DFT results

Within DFT (r2SCAN), CsRb2P (Fm-3m) is found to have a volume of 37.1 Å3/atom.

Within r2SCAN+rVV10, NH₄VHCl₂ (No. 11) is found to have a volume of 11.8 Å3/atom.

Within r2SCAN+rVV10, Cs₄BiSbCl₁₂ (No. 123) is found to have a volume of 31.0 Å3/atom.

CaLaAu₂Ge₂ (No. 164) was studied in DFT (r2SCAN), where its volume equals 23.2 Å3/atom.

Within DFT (r2SCAN), ThCH (No. 12) is found to have a volume of 14.8 Å3/atom.

As measured, KHg2 (Imma) has a volume of 30.55 Å³/atom (diffraction). Within DFT (r2SCAN), KHg₂ (No. 180) (NSP calculation) is found to have a volume of 31.7 Å3/atom.

Within DFT (r2SCAN), TaCo₃BeB (No. 191) is found to have a volume of 10.1 Å3/atom.

Fe₃NiSi₄ (No. 146) (NSP calculation) was studied in DFT (r2SCAN), where its volume equals 10.7 Å3/atom.

Within DFT (r2SCAN), K₇Cu₂F₁₁ (No. 139) is found to have a volume of 16.3 Å3/atom.

Within r2SCAN+D4, P₄O₆F₆ (No. 146) is found to have a volume of 20.4 Å3/atom.

TlAuBr₂ (No. 140) was studied in r2SCAN+rVV10, where its volume equals 30.3 Å3/atom.

Within DFT (r2SCAN), Rb₂HgPdF₆ (No. 127) is found to have a volume of 17.0 Å3/atom.

Within optB86b-vdW, NbI₃Br₂ (No. 194) is found to have a volume of 42.7 Å3/atom.

Zn₂Au₂Cr₃O₁₂ (No. 5) was studied in DFT (PBE), where its volume equals 21.4 Å3/atom.

Within DFT (PBE), Mg₄O(AsO₄)₂ (No. 115) is found to have a volume of 19.1 Å3/atom.

S₂OCl₆ (No. 1) was studied in r2SCAN+D4, where its volume equals 28.8 Å3/atom.